Calculated properties

## SnTe$_{2}$ (Fd$\bar{3}$m, No. 227)
r2SCAN results
cell volume per atom: 34 Å³/atom

## SnGe$_{2}$ (P$\bar{3}$m1, No. 164)
PET-OMAD-S (machine-learned potential) results
cell volume per atom: 27 Å³/atom

## Mo$_{2}$ZrO$_{8}$ (P$\bar{3}$m1, No. 164)
PET-OMat-S+D3(BJ) (machine-learned potential) results
cell volume per atom: 17 Å³/atom
lab value: Mo2ZrO8 (C2/c): volume = 13.00 Å³/atom (diffraction)

## ordered Ge$_{0.75}$Si$_{0.25}$ (R3m, No. 160)
PBEsol results
cell volume per atom: 22 Å³/atom

## CuAu-I ordered In$_{0.5}$Ga$_{0.5}$As (P$\bar{4}$m2, No. 115), (001) biaxial strain, ε = -1.5%
SevenNet-l3i5 (machine-learned potential) results
cell volume per atom: 26 Å³/atom

## bcc Mo
PBE results
cell volume per atom: 16 Å³/atom
lab value: volume = 15.58 Å³/atom (diffraction)

## YTaO4 (P-4m2)
PBEsol results
cell volume per atom: 11 Å³/atom
lab value: YTaO4 (P2/c): volume = 12.21 Å³/atom (diffraction)

## WTaS$_{4}$ (P$\bar{6}$m2, No. 187)
PBE+D3(BJ) results
cell volume per atom: 18 Å³/atom

## TiHf$_{2}$Se$_{6}$ (Immm, No. 71)
MACE-MPA-0 (machine-learned potential) results
remark: doubtful: it relaxed to a cell whose proportions differ from the given one's by over 8%
cell volume per atom: 22 Å³/atom

## MoVLa$_{2}$N$_{4}$ (P$\bar{6}$m2, No. 187)
PET-MAD-S 1.6 (machine-learned potential) results
cell volume per atom: 12 Å³/atom

## CoTiLa$_{2}$O$_{6}$ (Fm$\bar{3}$m, No. 225), at 4 GPa
PBEsol results
remark: doubtful
cell volume per atom: 11 Å³/atom

## CsRbI8 (Pc), -1% biaxial strain in the (001) plane
PBE results
cell volume per atom: 51 Å³/atom

## ordered Hf$_{0.5}$Zr$_{0.5}$C (R$\bar{3}$m, No. 166), (0001) biaxial strain, ε = -2.4%
SevenNet-0 (machine-learned potential) results
cell volume per atom: 12 Å³/atom

## ordered Mo$_{0.75}$W$_{0.25}$S$_{2}$ (Imm2, No. 44), (010) biaxial strain, ε = +2%
PET-OMat-S+D3(BJ) (machine-learned potential) results
cell volume per atom: 18 Å³/atom

## CoMn (Pm$\bar{3}$m, No. 221), (111) biaxial strain, ε = -1.5%
PBEsol results
cell volume per atom: 11 Å³/atom

## PtZrGe$_{2}$ (Pmn2$_{1}$, No. 31)
PBEsol results
cell volume per atom: 17 Å³/atom

## AlZrB$_{4}$ (Pmmm, No. 47), (001) biaxial strain, ε = -1%
LDA results
cell volume per atom: 9 Å³/atom

## Li$_{2}$Na$_{2}$Se$_{3}$S (P3m1, No. 156)
PBE results
cell volume per atom: 22 Å³/atom

## Al$_{3}$NiPt (P3m1, No. 156), at 12 GPa
r2SCAN results
cell volume per atom: 14 Å³/atom

## Ag$_{3}$NO$_{4}$ (P$\bar{4}$3n, No. 218)
SevenNet-l3i5 (machine-learned potential) results
cell volume per atom: 13 Å³/atom

## Pb2SSe (R-3m)
r²SCAN+rVV10 results
cell volume per atom: 28 Å³/atom

## Sn$_{2}$Si$_{2}$CGe$_{3}$ (R3m, No. 160), at 1 GPa
r2SCAN results
cell volume per atom: 22 Å³/atom

## La2Co3 (Cmce)
PBE results
cell volume per atom: 19 Å³/atom
lab value: volume = 19.59 Å³/atom (diffraction)

## ZrTi3Si2Ge2 (Pm), -0.5% biaxial strain in the (001) plane
PBEsol results
cell volume per atom: 16 Å³/atom